crystal  space group  functional  remark  ω_max(Γ) [cm-1]  experiment
zircon-type LuVO4  I41/amd  revPBE+D3  without LO-TO splitting  898  highest zone-centre phonon = 901 cm⁻¹ (Raman)
stibnite (Sb2S3)  -  optB88-vdW  without LO-TO splitting  319  -
cubic Fe3O4  -  PBE+U  without LO-TO splitting  632  highest zone-centre phonon = 670 cm⁻¹ (cubic spinel (above Verwey transition), single crystal, 150 K, polarized Raman scattering)
NiWO4  P2/c  PBEsol, harmonic, on the crystal relaxed again in that  without LO-TO splitting  823  highest zone-centre phonon = 892 cm⁻¹ (monoclinic wolframite, single crystal, 300 K, polarized Raman scattering)